DFT results

PBE predicts that intermetallic CoRhPdSn (space group #216) (under 15 GPa pressure) has a volume of 14.2 Å³ per atom. Measurements on unstrained LaAlO3 (Pm-3m) find a volume of 11.11 Å³/atom (diffraction). PBEsol gives cubic lanthanum aluminate (space group #221) (uniaxial strain ε = -2% along [001]) a volume of 10.6 Å³ per atom. PBEsol predicts that ordered Si0.5Ge0.5 (space group #8) has a volume of 21.3 Å³ per atom. PBE gives LiGaAs2O7 (space group #5) a volume of 11.9 Å³ per atom. PBE+D3 gives ordered Ga0.6Al0.4As0.4Sb0.6 (space group #160) a volume of 27.0 Å³ per atom. PET-OMat-S (machine-learned potential) gives barium titanium tin oxide (Ba2TiSnO6) (space group #225) (under biaxial strain of +2.4% in the (001) plane) a volume of 14.3 Å³ per atom. PBE gives ordered Hf0.5Zr0.5N (space group #12) a volume of 11.9 Å³ per atom. PBE gives GeSiO4 (space group Fmmm) a volume of 20.1 Å³ per atom. PET-OMat-S (machine-learned potential) gives rhodium dioxide (space group #136) (uniaxial strain ε = +1.5% along [110]) a volume of 10.7 Å³ per atom. PBE+D3 gives AlBNAs (space group P-6m2) a volume of 16.6 Å³ per atom. SevenNet-0 (machine-learned potential) predicts that YCd2InO5 (space group P63/mmc) has a volume of 15.7 Å³ per atom. In experiments on Ga2Cu (P4/mmm), the volume is 15.59 Å³/atom (diffraction). RPBE predicts that intermetallic Ga2Cu (space group #123) has a volume of 17.8 Å³ per atom. TPSS gives intermetallic CoRu (space group #221) a volume of 12.3 Å³ per atom. In experiments on unstrained CoTiO3 (R-3), the volume is 10.27 Å³/atom (diffraction). MACE-MPA-0 (machine-learned potential) gives ilmenite cobalt titanate (under biaxial strain of -3% in the (10-10) plane) a volume of 10.3 Å³ per atom. In the lab, HfN (Fm-3m) shows a volume of 11.53 Å³/atom (diffraction). RPBE predicts that hafnium nitride (space group #186) has a volume of 15.1 Å³ per atom. GFN1-xTB (tight binding) gives ordered Ga0.75Al0.25N (space group #166) a volume of 10.9 Å³ per atom.